Calculated properties

Al$_3$PAs$_2$ [#119], on the lattice of Ga3PAs2 by LDA => Voigt–Reuss–Hill shear modulus 42.91 GPa, E$_{Hill}$ 110.6 GPa, c$_{11}$ 154.1 GPa, c$_{12}$ 40.04 GPa, c$_{13}$ 68.26 GPa
ordered Si$_{0.5}$Ge$_{0.5}$ [#8] by PBE => Voigt–Reuss–Hill shear modulus 54.87 GPa, E$_{Hill}$ 132.3 GPa
ordered Sn$_{1.5}$Si$_{0.5}$Pb$_3$ [#160] by PET-OMAD-S (machine-learned potential) => Voigt–Reuss–Hill shear modulus 12.12 GPa, E$_{Hill}$ 32.56 GPa, c$_{11}$ 51.11 GPa, c$_{12}$ 25.73 GPa, c$_{13}$ 24.57 GPa, c$_{33}$ 59.19 GPa
Zn5HgTe6 [P3m1] by Stillinger-Weber (force field) => Voigt–Reuss–Hill shear modulus 18.87 GPa, E$_{Hill}$ 50.25 GPa, c$_{11}$ 78.58 GPa, c$_{12}$ 37.76 GPa, c$_{13}$ 34.65 GPa, c$_{33}$ 76.96 GPa
vanadium titanium silicide VTi$_3$Si$_4$ [#47] by PET-OMAD-S (machine-learned potential) => Voigt–Reuss–Hill shear modulus 53.10 GPa, E$_{Hill}$ 141.8 GPa
lead tin niobium oxide PbSnNb$_2$O$_6$ [#123] by MACE-MPA-0 (machine-learned potential) => Voigt–Reuss–Hill shear modulus 45.13 GPa, E$_{Hill}$ 125.2 GPa, c$_{11}$ 279.9 GPa, c$_{12}$ 136.6 GPa, c$_{13}$ 137.9 GPa, c$_{33}$ 276.8 GPa
CdTe [Fm-3m], on the lattice of MnTe by MACE-MPA-0 (machine-learned potential) => Voigt–Reuss–Hill shear modulus 27.96 GPa, E$_{Hill}$ 77.08 GPa, c$_{11}$ 200.7 GPa, c$_{12}$ 58.27 GPa, c$_{44}$ 13.16 GPa, Poisson's ratio from the Hill-averaged bulk and shear moduli 0.379; vs expt.: unstrained CdTe (F-43m): shear modulus 14 GPa (polycrystal, 298 K), Young's modulus 38.4 GPa; unstrained CdTe (zincblende, F-43m): Poisson's ratio 0.41
ordered HfSnS$_{3.5}$Se$_{0.5}$ [#8] by SevenNet-0 (machine-learned potential) => Voigt–Reuss–Hill shear modulus 17.33 GPa, E$_{Hill}$ 44.53 GPa, Poisson's ratio from the Hill-averaged bulk and shear moduli 0.285, v$_L$ (polycrystal) 3.347 km s⁻¹, S-wave velocity of the polycrystalline material 1.835 km s⁻¹, Debye temperature from elastic constants 210.7 K
FeNi2O3 [P-3m1] by SevenNet-l3i5 (machine-learned potential) (remark: not the ground state) => Voigt–Reuss–Hill shear modulus 67.37 GPa, E$_{Hill}$ 181.8 GPa, c$_{11}$ 323.3 GPa, c$_{12}$ 159.8 GPa, c$_{13}$ 141.9 GPa, c$_{33}$ 284.5 GPa
indium gallium aluminum arsenide InGa$_4$AlAs$_6$ [#156] by PET-MAD-S 1.6 (machine-learned potential) => Voigt–Reuss–Hill shear modulus 36.67 GPa, E$_{Hill}$ 92.05 GPa, c$_{11}$ 115.2 GPa, c$_{12}$ 41.79 GPa, c$_{13}$ 27.82 GPa, c$_{33}$ 138.8 GPa
ordered CuIn$_{0.5}$Al$_{0.5}$O$_2$ [#164] by PBE => Voigt–Reuss–Hill shear modulus 46.38 GPa, E$_{Hill}$ 125.1 GPa, c$_{11}$ 183.9 GPa, c$_{12}$ 80.91 GPa, c$_{13}$ 96.75 GPa
FeCoNi [P3m1] by MACE-MPA-0 (machine-learned potential) => Voigt–Reuss–Hill shear modulus 65.64 GPa, E$_{Hill}$ 173.6 GPa, c$_{11}$ 278.3 GPa, c$_{12}$ 114.3 GPa, c$_{13}$ 92.32 GPa, c$_{33}$ 309.9 GPa; vs expt.: FeCoNi (fcc, Fm-3m): shear modulus 62.1 GPa, Young's modulus 162.3 GPa (tensile test)
Ga$_5$NP$_3$As [#44] by GFN1-xTB (tight binding) => Voigt–Reuss–Hill shear modulus 37.34 GPa, E$_{Hill}$ 94.94 GPa, Poisson's ratio from the Hill-averaged bulk and shear moduli 0.271, Vickers hardness predicted by an empirical model 5.638 GPa, v$_L$ (polycrystal) 5.287 km s⁻¹, S-wave velocity of the polycrystalline material 2.962 km s⁻¹
scandium oxide Sc$_2$O$_3$ [#148] by SevenNet-0 (machine-learned potential) => Voigt–Reuss–Hill shear modulus 73.45 GPa, E$_{Hill}$ 186.9 GPa, c$_{11}$ 285.6 GPa, c$_{12}$ 115.4 GPa, c$_{13}$ 68.78 GPa, c$_{33}$ 193.1 GPa; vs expt.: Sc2O3 (Ia-3): shear modulus 90.52 GPa (sonic resonance); Sc2O3 (cubic, Ia-3): Young's modulus 220 GPa (293 K)
Mg$_3$PAs [#25] by PET-OMat-S (machine-learned potential) => Voigt–Reuss–Hill shear modulus 29.32 GPa, E$_{Hill}$ 72.98 GPa
ErReNi$_4$ intermetallic [#216] by PET-OMat-S (machine-learned potential) => Voigt–Reuss–Hill shear modulus 44.80 GPa, E$_{Hill}$ 123.0 GPa, c$_{11}$ 231.3 GPa, c$_{12}$ 126.6 GPa, c$_{44}$ 40.37 GPa
Ge$_3$SSe$_2$ [#71] by PBE => Voigt–Reuss–Hill shear modulus 44.44 GPa, E$_{Hill}$ 106.7 GPa, Poisson's ratio from the Hill-averaged bulk and shear moduli 0.201, v$_L$ (polycrystal) 4.790 km s⁻¹, S-wave velocity of the polycrystalline material 2.932 km s⁻¹, Debye temperature from elastic constants 344.8 K
barium lead zirconium oxide Ba$_2$PbZrO$_6$ [#123] by MACE-MPA-0 (machine-learned potential) => Voigt–Reuss–Hill shear modulus 67.09 GPa, E$_{Hill}$ 170.6 GPa, c$_{11}$ 213.8 GPa, c$_{12}$ 89.26 GPa, c$_{13}$ 70.42 GPa, c$_{33}$ 232.7 GPa
Sn7Ge3Si6 [Pm] by PET-MAD-S 1.6 (machine-learned potential) => Voigt–Reuss–Hill shear modulus 29.58 GPa, E$_{Hill}$ 75.49 GPa, Poisson's ratio from the Hill-averaged bulk and shear moduli 0.276, Vickers hardness predicted by an empirical model 4.466 GPa, v$_L$ (polycrystal) 4.513 km s⁻¹, S-wave velocity of the polycrystalline material 2.510 km s⁻¹
ordered Zn$_{0.5}$Hg$_{0.5}$S$_{0.5}$Te$_{0.25}$Se$_{0.25}$ [#6] by PET-OMat-S (machine-learned potential) => Voigt–Reuss–Hill shear modulus 19.01 GPa, E$_{Hill}$ 50.47 GPa
hafnium niobium silicide HfNbSi$_2$ [#47] by PET-OMat-S (machine-learned potential) => Voigt–Reuss–Hill shear modulus 58.84 GPa, E$_{Hill}$ 155.1 GPa, Poisson's ratio from the Hill-averaged bulk and shear moduli 0.318, v$_L$ (polycrystal) 5.220 km s⁻¹, S-wave velocity of the polycrystalline material 2.695 km s⁻¹, Debye temperature from elastic constants 350.8 K
ordered HfSn$_{0.5}$Si$_{0.5}$O$_4$ [#44] by MACE-MPA-0 (machine-learned potential) => Voigt–Reuss–Hill shear modulus 96.44 GPa, E$_{Hill}$ 248.4 GPa, Poisson's ratio from the Hill-averaged bulk and shear moduli 0.288, v$_L$ (polycrystal) 6.524 km s⁻¹, S-wave velocity of the polycrystalline material 3.560 km s⁻¹, Debye temperature from elastic constants 523.9 K
CuIn$_2$AsS$_2$ [#119] by PET-MAD-S 1.6 (machine-learned potential) => Voigt–Reuss–Hill shear modulus 26.15 GPa, E$_{Hill}$ 69.09 GPa, c$_{11}$ 112.8 GPa, c$_{12}$ 31.94 GPa, c$_{13}$ 52.24 GPa, c$_{33}$ 81.55 GPa
tin silicide Sn$_{11}$Si [#8] by PET-OMat-S (machine-learned potential) => Voigt–Reuss–Hill shear modulus 20.33 GPa, E$_{Hill}$ 51.35 GPa